When the (001) rock-salt MgO surface (12.8 Å film) is calculated with PW91 (remark: doubtful: it includes the strain energy of another functional's geometry), the surface energy is 0.9 J/m2. As measured, the (001) surface of MgO (Fm-3m) has a surface energy of 1.2 J/m² ((001) face, extrapolated to 0 K, cleavage or contact angle). We ran DFT-LDA on a 2D form of GeSSeSn [P2₁/m] (1 layer) and found that its electron affinity is 4.1 eV. When Ga₂SeTe [R3m] is calculated with CHGNet 0.3.0+D3(BJ) (machine-learned potential), the volume is 26 Å³/atom. When the (110) alpha-Sn surface (4.6 Å film, hydrogen-capped) is calculated with DFT-LDA, the ionization energy is 4.9 eV. We ran PET-OMat-S (machine-learned potential) on Al substituting for Cd in CdS [I4/mmm] (under +3% of biaxial strain in the (001) plane, 1 in 16) and found that its substitution energy is -0.9 eV. We ran PW91 on a 2D form of PbSSeSn (remark: doubtful) and found that its ionization energy is 3.9 eV. We ran r²SCAN+D3(BJ) on AlNaTe₂ [Amm2] and found that its density of states within about 0.4 eV of the Fermi level is 0.337 states/eV per atom. When Mg₅Se₆Zn [P4/mmm] is calculated with PBE+D3(BJ), the computed widest gap near the Fermi level is 0.466 eV and the computed gap between filled and empty levels is 0.466 eV. When the (112̄0) Co₃Fe surface [P6̄m2] (6.1 Å film) is calculated with GGA-PBEsol (remark: doubtful), the spin polarisation near the Fermi level is -62.09 %. We ran PET-OMat-S (machine-learned potential) on Ru2Ni3PtAl6 [Cm] and found that its volume is 13 Å³/atom. When Cd₄HgSe₄Te [Cm] is calculated with r2SCAN meta-GGA, the volume is 30 Å³/atom. We ran r2SCAN meta-GGA on AuSnY [P6₃mc] and found that its density of states within about 0.4 eV of the Fermi level is 0.210 states/eV per atom. When the (001) B20 CoSi surface [P2₁3] (4.4 Å film) is calculated with rVV10 (remark: doubtful: it includes the strain energy of another functional's geometry), the surface energy is 2.0 J/m2. When the (110) L10 FeNi surface [P4/mmm] (3.5 Å film) is calculated with GGA-PBEsol, the mean distance to the nearest neighbour is 2.393 Å, the distance between the film's outermost nuclei is 1.689 Å and the shortest distance between two atoms is 2.371 Å. We ran GGA-PBEsol on a neutral O vacancy (next to 2 Ti and 1 Zr) in ZrTiO4 [I-4m2] (under -1% of biaxial strain in the (001) plane, 30-atom cell) (remark: doubtful: the moment doesn't fit the electron count, so bands are partly filled on this k-mesh) and found that its net spin moment of the cell is 1.112 μB and its largest spin moment on one atom is 0.231 μB. We ran GGA-PBE on a neutral V_{Sc} center (site 1 of 3) in AlN₈Sc₇ [Cmmm] (32-atom cell) (remark: doubtful: the moment doesn't fit the electron count, so bands are partly filled on this k-mesh) and found that its computed widest gap near the Fermi level is 0.247 eV and its computed gap between filled and empty levels is 0.000 eV. When the (001) MgO₂Zn surface [I4₁/amd] (4.3 Å film) is calculated with GGA-PBEsol, the ionization energy is 4.6 eV. We ran MACE-MPA-0 (machine-learned potential) on hexagonal O₃W [P6/mmm] and found that its volume is 16 Å³/atom. Experimentally, it has a volume of 14.99 Å³/atom (diffraction). When a Ge_{Sb} center in BiSbSe₃ [R3m] (1 in 7) is calculated with SCAN (remark: doubtful: the moment doesn't fit the electron count, so bands are partly filled on this k-mesh), the computed gap between filled and empty levels is 0.000 eV. We ran DFT-LDA on the (001) surface of Hf2ZrC3 [Immm] (4.9 Å film) and found that its density of states within about 0.2 eV of the Fermi level is 0.517 states/eV per atom. We ran DFT-LDA on BiGeSbTe₄ [R3m] (remark: without LO-TO splitting) and found that its top optical phonon is 174 cm-1. When a neutral Lu_{Y} center (site 3 of 3) in La₂LuO₉Y₃ [Cm] (30-atom cell) is calculated with HSE06@PBE, the computed widest gap near the Fermi level is 5.423 eV and the computed gap between filled and empty levels is 5.423 eV. We ran r2SCAN meta-GGA on a (010)-oriented film of O₂Zr (about 10 Å thick, with S for the outermost O) and found that its ionization energy is 7.2 eV. We ran GGA-PBE on a (001)-oriented film of SbSc (about 12 Å thick, with Y for the outermost Sc) and found that its work function is 4.1 eV.